Benchmark for C6H12CuN6O10 (P-1)

Volume. Calculations give 8.89 Å³/atom with r2SCAN+rVV10 and 8.89 Å³/atom with r2SCAN+U+rVV10. Measurements give 9.22 Å³/atom (120 K, diffraction).